HSE06@PBE gives a thin film exposing the (11-20) face of In2GaAs3 (about 11 Å thick ({110} on the underlying cubic axes)) an E_vac − E_VBM of 5.24 eV.
PBE gives the (11-20) trigonal BaCaGa4P4 surface in P-3m1, no. 164 (3.9 Å film) an E_vac − E_CBM of 2.61 eV.
r2SCAN+rVV10 gives the (11-20) trigonal ordered Ga0.5Al0.5N surface in P3m1, no. 156 (9.5 Å film) an E_vac − E_CBM of 3.46 eV.
PBE predicts that ZrNb3B8 in P6/mmm has a volume of 9.5 Å^3/atom.
revPBE predicts that B substituting for Ga in GaAl3N4 in P3m1 (1 in 4) (remark: doubtful: it includes the strain energy of another functional's geometry) has a substitutional energy of 0.01 eV.
PBEsol predicts that a 2D slab of platinum diselenide (PtSe2) has an E_vac − E_VBM of 5.73 eV.
PBE predicts that the (010) monoclinic calcium carbide-II surface (6.1 Å film) has an E_vac − E_VBM of 4.91 eV.
LDA gives the point defect Na_{Sr} in orthorhombic SrCaC2As4 in Pmmm, no. 47 (1 in 4) an average DOS within approximately ±0.4 eV of the Fermi level of 0.219 states/eV per atom.
PBE predicts that the (11-20) surface of GaAlSb2 in P3m1 (4.4 Å film) has an E_vac − E_CBM of 3.77 eV.
optB86b-vdW predicts that the (001) tetragonal Zn2C surface in P42/mnm, no. 136 (4.9 Å film) (remark: doubtful: it includes the strain energy of another functional's geometry) has a surface energy σ of 1.77 J m⁻².
LDA predicts that zinc-blende gallium phosphide has a theoretical bandgap energy of 1.47 eV. Experiment gives it a band gap of 2.25 eV (zincblende, 300 K).
PBE+D3(BJ) predicts that a 2D slab of monoclinic Bi2Sb2SeTe5 in Cm, no. 8 (1 layer) (remark: doubtful) has an E_vac − E_VBM of 5.06 eV.
PBEsol0 gives monoclinic GaScO3 in Cm, no. 8 a theoretical bandgap energy of 5.36 eV.
LDA predicts that BaSrZrRuO6 in Cm (remark: doubtful) has a volume of 12.9 Å^3/atom.
SevenNet-l3i5 (machine-learned potential) predicts that the point defect V_{Na}^× (3-fold site) in hexagonal Na6PBi in P-6m2, no. 187 (24-atom cell, from the pure elements) has a formation energy of 0.71 eV.
PBEsol predicts that the point defect Cu_{Ni} (site 2 of 2) in tetragonal Ru3IrNi2Al6 in P4mm, no. 99 (1 in 4) has a substitutional energy of 0.76 eV.
PBEsol gives the (100) tetragonal FeCoNi surface in I4mm, no. 107 (4.9 Å film) an average DOS within approximately ±0.2 eV of the Fermi level of 1.228 states/eV per atom, a spin polarization P close to the Fermi level of -70.09 % and a largest local spin magnetic moment μ_spin of 2.809 μ_B.
MACE-MPA-0 (machine-learned potential) gives Sc2AlBiO6 in R3 a C44 of 66.74 GPa, a highest phonon frequency at q = 0 for the cell used in the calculation of 644.4 1/cm, a ΔH_mix relative to Sc3BiO6 (R3) and Al3BiO6 (R3) of -12.62 meV atom⁻¹, a ν_VRH of 0.288, a longitudinal sound speed in the polycrystalline material of 6.341 km/s and a speed of sound (shear waves, polycrystal) of 3.460 km/s.
r2SCAN+rVV10 predicts that the (100) tetragonal HfVSi surface in P4/nmm, no. 129 (9.1 Å film) has an average DOS within approximately ±0.2 eV of the Fermi level of 0.789 states/eV per atom.
revPBE+D3(BJ) gives rhombohedral ordered Rb0.5K0.5H in R-3m, no. 166 a theoretical widest band gap in the vicinity of the Fermi level of 3.407 eV and a theoretical gap between the highest occupied and lowest unoccupied levels of 3.407 eV.
PBE+D3 predicts that a 2D slab of monoclinic AuCuO4F2 in C2, no. 5 (1 layer) has an E_vac − E_VBM of 6.59 eV.
PBE predicts that the point defect Zn_{Ag} in hexagonal Li2AgP in P63/mmc, no. 194 (1 in 6) (remark: doubtful: it includes the strain energy of another functional's geometry) has a substitutional energy of 0.24 eV.
PBEsol predicts that the point defect Sn_{Sb} in monoclinic Ir2SbAsS2 in P21, no. 4 (1 in 4) has a unit-cell parameter a of 5.909 Å, a unit cell dimension b of 5.911 Å, a c-axis length of 5.914 Å, a mean dopant–neighbour distance over the 4 closest atoms of 2.558 Å and a volume change per atom of 0.056 %.
optB86b-vdW gives tetragonal lanthanum oxyiodide (LaOI) in P4/nmm, no. 129 a theoretical minimum direct band gap of 3.189 eV. When LaOI (P4/nmm) is measured, the band gap is 4.82 eV (powder, diffuse reflectance).
PBEsol gives monoclinic CoNiGeSi in P21, no. 4 a minimum nearest-neighbour distance of 2.339 Å.
r2SCAN gives the (11-20) trigonal HfSiC2 surface in P3m1, no. 156 (8.3 Å film) a theoretical bandgap energy of 1.24 eV.
SCAN predicts that the (110) surface plane of cubic aluminum antimonide (AlSb) in F-43m, no. 216 (11.0 Å film) has a surface energy σ of 0.69 J m⁻².
SevenNet-l3i5 (machine-learned potential) gives the (110) zinc-blende cadmium oxide surface (5.4 Å film) a surface energy σ of 0.73 J m⁻². In the lab, CdO (Fm-3m) shows a mean surface energy of 0.5 J/m² (rough surface enthalpy from heat of dissolution of powder, heat of solution calorimetry).
PBEsol predicts that a neutral O vacancy in antifluorite K2O in Fm-3m (48-atom cell) has a theoretical widest band gap in the vicinity of the Fermi level of 1.207 eV and a theoretical gap between the highest occupied and lowest unoccupied levels of 0.826 eV.
PBE+D3(BJ) gives a thin film exposing the (11-20) face of ordered Mg0.5Zn0.5O (about 8 Å thick ({110} on the underlying cubic axes)) an E_vac − E_VBM of 5.49 eV.
PBEsol gives AlPO4 in I-4 an electron effective mass m* of 0.55 m₀.
PBE predicts that the (010) surface plane of orthorhombic titanium dioxide (TiO2) in Pnma, no. 62 (5.6 Å film) has a surface energy σ of 0.21 J m⁻². Measurements on TiO2 (rutile, P42/mnm) find a mean surface energy of 2.2 J/m² (anhydrous surface).